DFT results

crystal, space group, case, method, remark, maximum local spin moment [Bohr magnetons], measured
Hf₃VO₈, No. 21, -, r²SCAN, -, 1.039, -
bismuth chromite, No. 155, -, LAK, -, 2.900, "BiCrO3 (C2/c): ordered moment 2.55 μB (for Cr, by neutron diffraction)"
RbMnSb, No. 129, "neutral interstitial H, biaxial ε∥ = -1.5%, (001) plane in the ordered lattice's basis, cell size 24 atoms", PBEsol, doubtful, 3.757, -
MnTiI₆, No. 146, -, LDA, -, 4.055, -
TiSi2C3, I-4m2, "neutral Ti vacancy, 54-atom cell", r²SCAN, -, 0.233, -
ordered PbS₀.₇₅Se₀.₂₅, No. 166, "neutral missing Se atom, 32-atom supercell", LDA, -, 0.001, -
HfSnSe₄, No. 164, "vanadium-on-Sn substitution, on 1 of 4 sublattice sites", PBE+D3(BJ), -, 0.986, -
TiNbO₄, No. 119, -, r2SCAN+rVV10, -, 0.470, -
Ti₂Rh₅Cu₂Al₅, No. 99, -, r²SCAN, doubtful, 0.439, -
TiVO₄, No. 8, -, PBE, -, 1.103, -
WTi3O8, Cmmm, -, PBE+U, -, 0.627, -
Nd2Zr2O7, Fd-3m, -, PBEsol, -, 2.834, "ordered moment 1.26 μB (cubic pyrochlore, for Nd, 0.1 K, neutron diffraction)"
Ba2LaRuO6, R-3, -, LDA, -, 1.426, "Ba2LaRuO6 (P-1): ordered moment 1.96 μB (powder, for Ru, neutron diffraction)"
Cs2LiCoF6, R-3m, -, r²SCAN, -, 3.116, -
H₂CoO₂, No. 12, -, r2SCAN+rVV10, -, 2.583, -
ilmenite nickel titanium oxide, No. 148, "(0001) slab, slab thickness = 4.5 Å", PBEsol, doubtful, 1.469, -
L12 TiCo3, Pm-3m, "(111) surface, 8.2 Å film", PBEsol, -, 1.349, -
rhombohedral BFO, -, -, LDA, -, 3.860, "ordered moment 4.11 μB (rhombohedrally distorted perovskite, single crystal, for Fe)"
α-CuV2O6, P-1, "(100) surface, 10.0 Å film", LDA, doubtful, 0.228, -
Be2SiGeAs4, I-4, "neutral As vacancy, 32-atom cell", PBE, -, 0.120, -
stannite copper cadmium germanium selenide, -, "Co-on-Cu substitution, on 1 of 8 sublattice sites", PBEsol, -, 1.710, -
CoCl2, P-3m1, "sheet, 1 layer", TPSS, -, 2.544, -
ReAg₂Cl₆, No. 148, -, HSE06@PBE, -, 2.139, -
zincblende aluminum arsenide, No. 216, "neutral antisite Al on the As sublattice, 32-atom supercell", optB88-vdW, -, 0.540, -
CeMn₂Ge₂, No. 139, -, PBEsol, -, 1.888, -
beta-titanium(III) chloride, -, -, r2SCAN+rVV10, -, 0.096, -
CrMn₂O₆, No. 64, -, LDA+U, -, 3.035, -
MnZrO₃, No. 161, -, PBE, -, 4.348, -
Li₂FeNiO₄, No. 119, -, LDA, -, 2.147, -
β-Si3N4, P63/m, "neutral N vacancy (site 1 of 2), 28-atom cell", mBJ, -, 0.112, -
SnSiO4, Cmmm, "N substituting for O (3-fold site), 1 in 16", PBE, doubtful, 0.510, -
Ba₂TiSnO₆, No. 38, "neutral missing O atom (next to 1 Ti), 30-atom supercell", PBE, -, 0.000, -